First-principles data

crystal; space group; system; functional; mean atomic volume [Å³/atom]; experimental value
bismuth oxyselenide; I4/mmm, No. 139; -; PET-MAD-S 1.6 (machine-learned potential); 18.6; volume 18.49 Å³/atom (diffraction)
ZnAu2GeS2Se2; C2, No. 5; -; DFT (PBEsol); 22.6; -
CuHg2GaSe4; I-42m, No. 121; -; r2SCAN meta-GGA; 25.5; -
CsTiO6I; P312, No. 149; -; r2SCAN+D3(BJ); 17.3; -
HfTaV2Ge2; P4mm, No. 99; -; PET-OMAD-S (machine-learned potential); 15.5; -
HfZrCo2Cd; C2; -; BEEF-vdW; 17.1; -
Tl2SrSnTe4; I-42m, No. 121; -; MS1; 35.3; -
In3GaAs3Sb; Pmm2, No. 25; -; DFT-LDA; 27.6; -
LiMn3S4F2; P-3m1, No. 164; -1% uniaxial strain along [11-20]; r2SCAN+rVV10; 15.8; -
RbRaF6; Pm-3, No. 200; +1% uniaxial strain along [001]; PET-MAD-S 1.6 (machine-learned potential); 15.2; -
Pd7In; I4/mmm, No. 139; +2% uniaxial strain along [100]; DFT (PBEsol); 15.1; -
LaPdGe2Si; I4mm; +1% biaxial strain in the (100) plane; OFR2; 19.4; -